Calculated properties

At the r²SCAN level, CZTS (space group I-42m) (uniaxially strained by +1.5% along [110]) shows an energy relative to the unstrained cell of 1.208 meV/atom and a uniaxial stress, positive in tension of 1.364 GPa.
According to r²SCAN, BaPbTa2O6 (space group P4/mmm) (-1% biaxial strain in the (001) plane) has a volume of 13.4 Å³ per atom.
At the revM06 level, CBrN (space group I4mm) shows a computed band gap of 7.93 eV.
According to MGGAC, Ag2Si3 (space group P-3m1) (in the Pt2Si3 lattice) has a density of states within about 0.2 eV of the Fermi level of 0.378 states/eV per atom.
At the r²SCAN level, scheelite yttrium niobate (at 2 GPa) shows a volume of 12.2 Å³ per atom. Measurements on YNbO4 (C2/c) at ambient pressure find a volume of 12.22 Å³/atom (diffraction).
According to PET-OMat-S (machine-learned potential), MoCu12 (space group Im-3) has a formation energy of 0.23 eV per atom.
At the mBEEF level, Mg5Pd4Pt (space group P4/mmm) shows a volume of 15.4 Å³ per atom.
At the rVV10 level, C14H18Au2Cl4N2 (space group C2/m) (+0.75% (001) biaxial strain) shows a computed band gap of 1.10 eV.
According to HSE06, YFe2S6 (space group P-31m) has a magnetic moment of 0.11 μB per atom.
According to optB88-vdW, Cd3SbCl3 (space group Pm-3m) (on the lattice of Cd3SbBr3) has a Poisson's ratio (Hill average) of 0.282, a longitudinal speed of sound in a polycrystal of 3.336 km/s, a transverse speed of sound in a polycrystal of 1.839 km/s and an elastic Debye temperature of 198.0 K.
At the r²SCAN level, C7H5Cl2NO2 (space group P-1) (in the C7H5Br2NO2 lattice) shows a hole mass (harmonic mean over directions) of 3.505 m_e.
According to MS-B86bl, MnRu2Li (space group Fm-3m) (remark: not the ground state; doubtful) has a volume of 12.3 Å³ per atom.
At the revM11 level, Te2Se (space group P6_3mc) (uniaxially strained by +3% along [0001]) shows a computed band gap of 4.44 eV.
According to PBEsol, BaSbH (space group P1) (-1.5% (010) biaxial strain) (remark: doubtful: the gap is so narrow that the bands may be inverted) has a hole mass (harmonic mean over directions) of 0.374 m_e.
According to MACE-MPA-0 (machine-learned potential), SrPbSSe (space group R3m) has a bulk modulus of 43 GPa.
At the LDA level, C10H12O8 (space group P-1) (at 2 GPa) (remark: doubtful) shows an electron effective mass of 5.03 electron masses.